Computed values

[PBEsol] NaRhPdSb [P4/nmm]: atomic volume = 16 Å^3/atom
[r2SCAN] Ta₄C₃SCl [P3m1]: atomic volume = 14 Å^3/atom
[r²SCAN+rVV10] Sr₄Bi₃I [Pm3̄m]: atomic volume = 39 Å^3/atom
[r²SCAN+rVV10] LiAlSiS₄ [P4̄2c]: atomic volume = 26 Å^3/atom
[r²SCAN+rVV10] (HXe)(CN) [R3m]: atomic volume = 24 Å^3/atom
[r2SCAN] Ti₄SiC₃ [R3̄m]: atomic volume = 12 Å^3/atom
[r2SCAN] Be₁₁Si₇O₂₂N₂ [P1]: atomic volume = 9 Å^3/atom
[HSE06] LaSiBO₅ [Pc]: atomic volume = 12 Å^3/atom [measured: LaSiBO5 (P31): volume 11.33 Å³/atom (diffraction)]